Simulation summary

| Formula | Symmetry | Case | Method | Bulk modulus B0 [GPa] | experimental value |
|---|---|---|---|---|---|
| spinel tin nitride | - | - | r2SCAN+D3 | 193 | bulk modulus 149 GPa (γ, spinel, equation of state) |
| NaOsO3 | Pnma | - | GGA-PBEsol | 161 | bulk modulus 152 GPa (orthorhombic perovskite, synchrotron XRD compression to 41 GPa) |
| hafnium tin carbide MAX phase | - | on the r2SCAN structure | RPA | 153 | bulk modulus 169 GPa (211 MAX phase, hexagonal, powder, 300 K, high-pressure energy-dispersive XRD in DAC) |
| FeOCl | Pmmn | - | r²SCAN | 33 | bulk modulus 45 GPa (FeOCl type, 6 K, XRD equation of state) |